## monoclinic ordered Ta<sub>0.2</sub>Nb<sub>0.8</sub>Ru (C2/m, No. 12)
r2SCAN results
shortest distance between two atoms: 2.595 Å

## CdZnSSe (R3m), (11-20) surface, 8.1 Å film
PET-OMAD-S+D3(BJ) (machine-learned potential) results
surface energy: 0.64 J/m2

## CsCl-type RuSi (Pm-3m)
LDA results
remark: doubtful: it includes the strain energy of another functional's geometry
formation energy: -0.67 eV/atom
measured: RuSi (phase not stated): formation enthalpy = -15.9 kcal/mol (298 K)

## cubic TiPtSi (F-43m, No. 216), (110) surface plane, d<sub>slab</sub> = 8.3 Å
PET-MAD-S 1.6 (machine-learned potential) results
surface energy: 2.23 J/m2

## rhombohedral K<sub>4</sub>ZnCSe (R3m, No. 160)
PBEsol results
theoretical band gap: 0.00 eV

## hexagonal zinc telluride (P6<sub>3</sub>mc, No. 186), (10-10) surface plane, d<sub>slab</sub> = 7.4 Å
HSE06@PBE results
theoretical band gap: 2.62 eV
measured: ZnTe (P63mc): band gap = 2.3 eV (nanostructure, micro-photoluminescence of single nanowires at room temperature)

## hexagonal Ti<sub>3</sub>VWSi<sub>3</sub> (P6<sub>3</sub>22, No. 182)
PBE results
theoretical band gap: 0.00 eV

## monoclinic Cd<sub>3</sub>SSe<sub>2</sub> (Cm, No. 8), neutral vacancy on the cadmium sublattice (VCd) (site 4 of 6), 36-atom supercell, referenced to the pure elements
MACE-MPA-0+D3(BJ) (machine-learned potential) results
formation energy: 2.19 eV

## InGaNAs, (11-20) surface slab, slab thickness of about 8 Å, indexed in the ordered cell, As atoms nearest the surface replaced with Sb
HSE06 results
theoretical band gap: 0.99 eV

## rhombohedral MgSnAs<sub>2</sub> (R3m, No. 160)
PBEsol results
remark: doubtful
density of states within about 0.2 eV of the Fermi level: 0.075 states/eV per atom

## CuAu-I Ga<sub>0.5</sub>Al<sub>0.5</sub>As, germanium on the arsenic site (GeAs), site fraction 1/16
r2SCAN results
remark: doubtful: it includes the strain energy of another functional's geometry
substitution energy: 1.81 eV

## fcc cobalt metal, (111) surface plane, d<sub>slab</sub> = 6.1 Å
PBE results
net magnetic moment: 1.69 μB/atom

## rhombohedral InSbSeTe<sub>2</sub> (R3m, No. 160), freestanding sheet, 1L
revPBE+D3(BJ) results
hole mass (harmonic mean over directions): 0.365 m_e

## monoclinic sodium cuprate(III) (C2/m, No. 12), magnesium on the sodium site (MgNa), site fraction 1/12
r2SCAN results
theoretical widest gap near the Fermi level: 0.776 eV
theoretical gap between filled and empty levels: 0.000 eV

## tetragonal MoNiAl<sub>4</sub> (I4/mmm, No. 139)
EAM (force field) results
highest zone-centre vibration of the computed cell: 301.2 cm⁻¹

## NiO (R-3m), Al substituting for Ni, 1 in 14
PBEsol+U results
remark: doubtful: the moment doesn't fit the electron count, so bands are partly filled on this k-mesh
theoretical widest gap near the Fermi level: 2.926 eV
theoretical gap between filled and empty levels: 0.000 eV
measured: undoped NiO (R-3m): band gap = 4.0 eV (powder, O K-edge x-ray emission and absorption)

## trigonal Al<sub>6</sub>AsNSb<sub>4</sub> (P3m1, No. 156)
revPBE+D3(BJ) results
density of states within about 0.4 eV of the Fermi level: 0.117 states/eV per atom

## orthorhombic Cs<sub>2</sub>PbSnI<sub>5</sub>Br (Pmmm, No. 47)
PBEsol results
remark: doubtful: the cell and its end members may not have kept one structure
energy of mixing from Cs2PbSnBr6 and Cs2PbSnI6 in the P4/mmm structure: 12.72 meV/atom

## cubic RbKZn<sub>2</sub>F<sub>6</sub> (Fm-3m, No. 225)
PBE+D2 results
remark: doubtful: it includes the strain energy of another functional's geometry
formation energy: -2.68 eV/atom

## rhombohedral In<sub>2</sub>GaAl<sub>2</sub>As<sub>5</sub> (R3m, No. 160), (11-20) surface plane, d<sub>slab</sub> = 6.2 Å
PBEsol results
ionization energy: 5.15 eV

## tetragonal silicon dioxide (I-4, No. 82), boron on the silicon site (BSi), site fraction 1/12
LDA results
remark: doubtful: it includes the strain energy of another functional's geometry
substitution energy: 3.52 eV

## Co2ZrSi2 (I4/mmm), (100) surface, 7.4 Å film
SevenNet-l3i5 (machine-learned potential) results
surface energy: 2.15 J/m2

## monoclinic ordered MoS<sub>0.75</sub>Te<sub>1.25</sub> (Pm, No. 6), freestanding sheet, 1L
PBE+D3(BJ) results
cleavage energy: 0.46 J/m2

## rhombohedral lutetium orthoaluminate (R3c, No. 161)
r2SCAN results
highest zone-centre vibration of the computed cell: 773.7 cm⁻¹

## monoclinic WMo<sub>2</sub>S<sub>6</sub> (Cm, No. 8), freestanding sheet, 1L
PBE results
ionization energy: 5.85 eV

## orthorhombic PtCuAl (Ima2, No. 46), (010) surface plane, d<sub>slab</sub> = 9.8 Å
PBE results
surface energy: 1.31 J/m2

## orthorhombic lithium metagermanate (Cmc2<sub>1</sub>, No. 36), (100) surface plane, d<sub>slab</sub> = 4.8 Å
r2SCAN results
ionization energy: 6.32 eV

## monoclinic ordered InP<sub>0.2</sub>As<sub>0.8</sub> (Cm, No. 8), tellurium on the arsenic site (TeAs) (site 1 of 4), site fraction 1/12
PBEsol results
lattice constant a: 7.515 Å
lattice constant b: 4.340 Å
lattice constant c: 17.57 Å
mean distance from the doped site to its 4 nearest neighbours: 2.882 Å
change in volume per atom: 2.362 %

## monoclinic RbNaH<sub>2</sub>O<sub>2</sub> (Pm, No. 6), nitrogen on the oxygen site (NO) (6-fold site), site fraction 1/12
PBEsol results
remark: doubtful
largest spin moment on one atom: 0.252 μB

## ZrPI, neutral Zr vacancy in a sheet, 36-atom cell
PBE0@PBE results
theoretical gap between filled and empty levels: 1.367 eV

## rhombohedral lithium hexafluoroaurate (R-3, No. 148), (10-10) surface plane, d<sub>slab</sub> = 4.3 Å
PBE results
electron affinity: 7.14 eV

## orthorhombic LaTh<sub>3</sub>Zn<sub>2</sub> (Fmm2, No. 42)
r2SCAN results
density: 9.820 g/cm³
mean distance to the nearest neighbour: 3.049 Å
lattice constant a: 5.463 Å
lattice constant b: 10.90 Å
lattice constant c: 10.96 Å
mean distance from Th to its 15 nearest neighbours: 3.615 Å